DFT results

Within DFT (PBE), ThCr2Si2-type SrCo2P2 in I4/mmm is found to have a density of 5.337 g/cm³, a mean distance to the nearest neighbour of 2.411 Å, a lattice constant a of 3.789 Å, a lattice constant c of 11.59 Å and a mean distance from the Sr site to its 22 nearest neighbours of 3.480 Å. As measured, it has a = 3.776, c = 11.625 Å (synchrotron powder X-ray diffraction at 10 K).